Calculated properties

## W2CoPt (I4/mmm), (100) surface, 3.8 Å film
BLYP results
work function φ: 4.3 eV

## Zr-Fe-Co compound ZrFeCo4 (F-43m, #216), point defect Al_{Fe}, site fraction 1/4
r²SCAN+rVV10 results
density of electronic states g(E) within roughly 0.4 eV on either side of the Fermi level: 0.901 states/eV per atom
DOS spin polarization near EF: -55.02 %
total spin moment per cell: 31.53 μ_B
largest atomic spin magnetic moment: 3.091 μ_B

## Ba2UMnO6 (barium uranium manganese oxide) (Fm-3m, #225), neutral point defect V_{Mn}, pure-element reservoirs, 40-atom supercell
GGA-PBEsol results
remark: doubtful
formation energy E_f: 1.0 eV

## La2BiTe (lanthanum bismuth telluride) (R-3m, #166), point defect P_{Te}, site fraction 1/7
r²SCAN+SOC results
density of electronic states g(E) within roughly 0.4 eV on either side of the Fermi level: 0.446 states/eV per atom

## Y2RuF2 (yttrium ruthenium fluoride) (I4/mmm, #139)
PBEsol+DMFT results
computed VBM–CBM gap: 0.0 eV

## NpSe (Fm-3m), (001) surface, 11.4 Å film
LDA+SOC results
total magnetic moment per atom: 1.7 μB per atom

## Ga6As5Sb (Pmm2, #25), neutral point defect Sb_{As} (site 2 of 3), pure-element reservoirs, 24-atom supercell
HSE06 hybrid DFT results
remark: doubtful: it includes the strain energy of another functional's geometry
formation energy E_f: 0.7 eV

## Cd2Zn4S3Se3 (Pmm2, #25), point defect Te_{Se} (site 2 of 3), site fraction 1/6
optPBE-vdW results
ΔE_sub: 0.6 eV

## Mo3VS6Se2 (Imm2), As substituting for Se, 1 in 4
r²SCAN-L results
density of electronic states g(E) within roughly 0.4 eV on either side of the Fermi level: 0.487 states/eV per atom

## In3Ga3P4As2 (P1, #1)
HSE06 hybrid DFT results
computed max. energy gap near EF: 0.895 eV
computed occupied-unoccupied gap: 0.895 eV

## V-Mo compound V3Mo (Fm-3m, #225)
HSE12 results
density of electronic states g(E) within roughly 0.4 eV on either side of the Fermi level: 1.015 states/eV per atom

## Cs2SnCl6 (cesium tin chloride) (P-3m1, #164), (10-10)-oriented surface, d_slab = 12.5 Å
vdW-DF2 results
ionization potential (IP): 6.7 eV

## Mg-Rh-Zn-In compound MgRh4Zn2In (P4/mmm, #123), point defect Au_{Mg}, site fraction 1/4
WC results
density of electronic states g(E) within roughly 0.4 eV on either side of the Fermi level: 0.568 states/eV per atom

## Ca2NbNi3As4 (calcium niobium nickel arsenide) (C222, #21), point defect La_{Ca}, site fraction 1/6
r2SCAN meta-GGA results
density of electronic states g(E) within roughly 0.4 eV on either side of the Fermi level: 0.476 states/eV per atom

## Ta-Nb-Mo-Mn compound TaNbMoMn (P4mm, #99)
GGA-PBEsol results
volume per atom: 15 Å³/atom

## ScGa5Al2N8 (scandium gallium aluminum nitride) (Cm, #8), point defect Sn_{Ga} (site 5 of 5), site fraction 1/10
SevenNet-0 (machine-learned potential) results
ΔE_sub: 1.8 eV

## bcc Fe (Im-3m), Pd substituting for Fe, 6.25% Pd
GGA-PBEsol results
density of electronic states g(E) within roughly 0.4 eV on either side of the Fermi level: 0.955 states/eV per atom
DOS spin polarization near EF: 13.69 %
total spin moment per cell: 34.88 μ_B
largest atomic spin magnetic moment: 2.400 μ_B

## PdP2S6 (C2, #5), 2D sheet, 1-layer slab
rVV10 results
orientationally averaged effective hole mass (harmonic average): 0.664 m0

## Al6As5N (P31m, #157)
r2SCAN meta-GGA results
electron effective mass m*: 0.17 m0

## Sr-Mg-Sn compound SrMgSn (Pnma, #62)
r2SCAN meta-GGA results
volume per atom: 30 Å³/atom
measured: volume = 29.35 Å³/atom (diffraction)

## Sr-Cu compound Sr2Cu (Pnma, #62), (010)-oriented surface, d_slab = 6.4 Å
HSE06 hybrid DFT results
remark: doubtful: it includes the strain energy of another functional's geometry
surface energy per unit area: 0.5 J/m2

## Ta2InSe2S2 (100) surface (Imm2, #44), d_slab = 8.5 Å
TM results
remark: doubtful: it includes the strain energy of another functional's geometry
surface energy per unit area: 1.1 J/m2

## Ag2CuInSe4 (silver copper indium selenide) (I-42m, #121), (100)-oriented surface, d_slab = 3.6 Å
PBEsol+DMFT results
largest screened d-shell local moment in the paramagnetic phase: 0.019 μ_B
maximum instantaneous local moment of a d shell: 0.507 μ_B

## Si5CGe4 (I-4, #82), vanadium-for-Si substitution (next to 1 C), site fraction 1/15
RS-DDH results
computed max. energy gap near EF: 0.769 eV
computed occupied-unoccupied gap: 0.769 eV
total spin moment per cell: 1 μ_B
largest atomic spin magnetic moment: 1.125 μ_B

## In2MnZnF6 (indium manganese zinc fluoride) (Fm-3m, #225), point defect Cd_{Zn}, site fraction 1/4
PBEsol+DMFT results
largest screened d-shell local moment in the paramagnetic phase: 4.914 μ_B
maximum instantaneous local moment of a d shell: 4.922 μ_B

## CsAlSe2 (cesium aluminum selenide) (C2/c, #15), (001)-oriented surface, d_slab = 22.2 Å
GGA-PBEsol results
conduction band minimum below the vacuum level: 2.7 eV

## LaAu2Ge2 (P4/nmm), neutral O interstitial, 40-atom cell
GGA-PBEsol results
density of electronic states g(E) within roughly 0.4 eV on either side of the Fermi level: 0.343 states/eV per atom

## MnO2 (Fd-3m), (001) surface, 8.0 Å film
r²SCAN+rVV10 results
remark: not the ground state
surface energy per unit area: 1.4 J/m2

## Li2HgHF6 (C2/m, #12)
GGA-PBEsol results
ΘD (elastic): 318.9 K

## TiNi9Si2 (titanium nickel silicide) (P4/mmm, #123), neutral point defect V_{Ti}, pure-element reservoirs, 48-atom supercell
DFT-LDA results
remark: doubtful: it includes the strain energy of another functional's geometry
formation energy E_f: 4.6 eV

## ordered GeS0.5Te0.5 (Pmc21, #26), 2D sheet, 4 layers thick
HSE06 hybrid DFT results
remark: doubtful
conduction band minimum below the vacuum level: 3.3 eV

## Ir-Rh-Co-Cu compound IrRhCoCu (P3m1, #156), point defect Mn_{Co}, site fraction 1/9
r2SCAN meta-GGA results
remark: doubtful: it includes the strain energy of another functional's geometry
ΔE_sub: -0.2 eV